r2SCAN+rVV10 gives Ta2GaC MAX phase (P63/mmc) (+1.2% biaxial strain in the (0001) plane) a V/N of 14 Å^3/atom. DFT-HSE06 gives LiAlO2 (P41212) a theoretical band gap of 6.6 eV. DFT-PBEsol gives Sc2RuMg2 (I4/mmm) (remark: without LO-TO splitting) a highest phonon wavenumber at q = 0 (without LO–TO splitting) of 298 1/cm. r2SCAN+D3(BJ) predicts that gallium tantalate (No. 216) has a ΔEf of -2.5 eV/atom. DFT-r2SCAN predicts that In4BiP3 (No. 215) has a ΔEf of -0.2 eV/atom. rev-vdW-DF2 gives Mg3ScS4 (No. 65) a V/N of 18 Å^3/atom. Experiment gives unstrained WSe2 (P63/mmc) a highest zone-centre phonon of 310 cm⁻¹ (resonant Raman scattering). HSE06+D3 gives 2H-tungsten diselenide (+6.75% shear strain between [1-100] and [11-20]) (remark: without LO-TO splitting) a highest phonon wavenumber at q = 0 (without LO–TO splitting) of 323 1/cm. SevenNet-l3i5 (machine-learned potential) predicts that Ba2SrH3O3Br3 (R3) (-1% uniaxial strain along [11-20]) has a strain energy Es of 0.224 meV/atom and an applied uniaxial stress (σ > 0 for tension) of -0.320 GPa. HISS predicts that TiTaWAl (No. 47) has a lowest zone-center optical phonon frequency (negative if imaginary) of 115.4 1/cm. DFT-PBEsol predicts that Ti2HfMo2 (No. 166) (remark: without LO-TO splitting) has a highest phonon wavenumber at q = 0 (without LO–TO splitting) of 234 1/cm. HSEsol gives Pb3HgSe3Te (No. 160) a CBM effective mass of 0.18 m₀. rVV10 gives Sn2HfS2Se4 (No. 156) a ΔEf of -0.7 eV/atom. DFT-r2SCAN gives Ta2Ni4Al3Ge3 (No. 139) a ΔEf of -0.3 eV/atom. SevenNet-l3i5 (machine-learned potential) predicts that Ca2Au2PSb (P3m1) (at 3 GPa) (remark: without LO-TO splitting) has a highest phonon wavenumber at q = 0 (without LO–TO splitting) of 197 1/cm. rVV10 gives WVTe4 (No. 187) a lowest zone-center optical phonon frequency (negative if imaginary) of 21.37 1/cm. DFT-PBEsol predicts that Sc4InN5 (I4/m) has an elastic Debye temperature θD of 757.2 K. revPBE0 predicts that MgHg3Se2Te2 (No. 35) has a theoretical band gap of 1.4 eV. PBEsol+DMFT gives infinite-layer CaCuO2 (+1% biaxial strain in the (100) plane) a largest paramagnetic-state d-shell local moment at long times of 0.245 Bohr magnetons, a largest instantaneous d-shell magnetic moment of 0.794 Bohr magnetons and a QP mass enhancement of 2.124. SevenNet-l3i5 (machine-learned potential) predicts that Mg2Si2PSbAs2 (No. 5) has a ΔEf of -0.2 eV/atom. r2SCAN+rVV10 gives Sc3Ru2Ni (No. 123) a theoretical band gap of 0.0 eV. When unstrained SrSe (Fm-3m) is measured, the volume is 30.23 Å³/atom (diffraction). DFT-PBEsol predicts that NaCl-type strontium selenide (-2.4% biaxial strain in the (001) plane) has a V/N of 29 Å^3/atom. PET-OMAD-S (machine-learned potential) predicts that NiAu2Zn (No. 123) has a V/N of 14 Å^3/atom. vdW-DF3-opt1 gives Ca2HfZrO6 (No. 12) a V/N of 12 Å^3/atom. MACE-MPA-0 (machine-learned potential) gives Sn3P4 (No. 215) a lowest zone-center optical phonon frequency (negative if imaginary) of 82.44 1/cm. HISS+SOC gives Ba6NaCd2In3 (No. 71) an electronic density of states near the Fermi level (within about 0.4 eV) of 0.704 states/eV per atom. DFT (LDA) gives TiSiC2 (No. 186) a CBM effective mass of 0.35 m₀. r2SCAN+D3(BJ) gives AuO2F6 (P-1) (at 4 GPa) (remark: without LO-TO splitting) a highest phonon wavenumber at q = 0 (without LO–TO splitting) of 1830 1/cm. MACE-MPA-0 (machine-learned potential) gives Ir2CuZn (No. 99) (+0.75% uniaxial strain along [100]) a strain energy Es of 0.675 meV/atom and an applied uniaxial stress (σ > 0 for tension) of 2.072 GPa. DFT-PBEsol predicts that In4BAs3Sb2 (Cm) has a V/N of 27 Å^3/atom. SevenNet-l3i5 (machine-learned potential) gives LiYS2 (No. 141) (-1.6% biaxial strain in the (001) plane) a strain energy Es of 5.681 meV/atom and an average in-plane stress (tensile positive) of -2.818 GPa. Experimentally, unstrained AgInS2 (chalcopyrite, I-42d) has a band gap of 1.9 eV. DFT-r2SCAN gives tetragonal AIS (+1% uniaxial strain along [100]) a theoretical band gap of 0.8 eV. DFT-HSE06 gives Sr2AgGa (No. 38) a theoretical band gap of 0.0 eV.